When Ge2 La2 Nb1 Ti1 [P-4m2] (ε_biax = -1% in the (001) plane) is calculated with MACE-MPA-0 (machine-learned potential), the average volume per atom is 22.9 Å³ per atom. We ran r2SCAN+D3(BJ)-ATM+SOC on Nb2 Sb1 Ti1 [P4_2/mmc] and found that its average volume per atom is 18.0 Å³ per atom. When CaF2 (Fm-3m) is measured, the volume is 13.59 Å³/atom (298 K, diffraction). We ran HSE06 on cotunnite-type CaF2 and found that its average volume per atom is 12.6 Å³ per atom. We ran r2SCAN on YNiGe [P4/nmm] and found that its average volume per atom is 18.4 Å³ per atom. When As2 Ba1 Cu1 Sr1 [Cmc2_1] is calculated with HSE12s+SOC (remark: doubtful: this method may have relaxed the cell to another structure than the given one), the average volume per atom is 29.2 Å³ per atom. We ran PET-OMat-S+D3(BJ) (machine-learned potential) on Ba1 Bi1 Rb1 [P4/nmm] and found that its average volume per atom is 52.4 Å³ per atom. When C1 Ge3 Si6 Sn2 [C2] (ε_biax = +1.6% in the (001) plane) is calculated with HISS, the average volume per atom is 20.8 Å³ per atom. We ran PBEsol on Cu1 O1 S1 Y1 [P4/nmm] (at 5 GPa) and found that its average volume per atom is 14.0 Å³ per atom. We ran HSE06 on Lu1 P1 Pt1 [Amm2] and found that its average volume per atom is 18.2 Å³ per atom. We ran PBEsol on Mg5ZnO6 [P4/mmm] (+2% biaxial strain in the (001) plane) and found that its average volume per atom is 9.7 Å³ per atom. We ran LDA on C1 Ge3 [R-3m] and found that its average volume per atom is 16.4 Å³ per atom. We ran PBEsol on Mg1 Pb2 S1 Se2 [Cmc2_1] and found that its average volume per atom is 26.4 Å³ per atom. We ran PBEsol on WC-type ZrSe and found that its average volume per atom is 19.4 Å³ per atom. When Au1 Nb1 Ta1 [P4/nmm] is calculated with HSE06, the average volume per atom is 17.6 Å³ per atom. We ran PET-OMat-S (machine-learned potential) on Co2Sn3Pb [Fmm2] (at 8 GPa) and found that its average volume per atom is 17.9 Å³ per atom. We ran r2SCAN on Al1 Ga1 N2 [R3m] (at 2 GPa) and found that its average volume per atom is 10.8 Å³ per atom. When Cl1 I5 In2 K1 La1 [P1] is calculated with PET-MAD-S 1.6 (machine-learned potential), the average volume per atom is 46.3 Å³ per atom. We ran PET-OMAD-S (machine-learned potential) on Au1 Sb1 Sn2 [R-3m] (ε_biax = +3% in the (0001) plane) and found that its average volume per atom is 25.3 Å³ per atom. When Hf2SiO [P63/mmc] is calculated with HSE06, the average volume per atom is 14.5 Å³ per atom. We ran r2SCAN on Ca1 Pd2 Sn1 [R-3m] and found that its average volume per atom is 21.3 Å³ per atom. When SiS2 (I-42d) is measured, the volume is 21.34 Å³/atom (diffraction). We ran PET-OMAD-S+D3(BJ) (machine-learned potential) on CdI2-type SiS2 and found that its average volume per atom is 16.7 Å³ per atom. When Ag2 In2 S3 Se1 [C2] is calculated with PET-OMat-S (machine-learned potential), the average volume per atom is 26.1 Å³ per atom. When Pb3 S2 Se2 Sn1 [C2/m] is calculated with r2SCAN, the average volume per atom is 27.5 Å³ per atom. We ran SevenNet-l3i5 (machine-learned potential) on Al1 In1 Ni1 Pd1 [F-43m] and found that its average volume per atom is 15.2 Å³ per atom.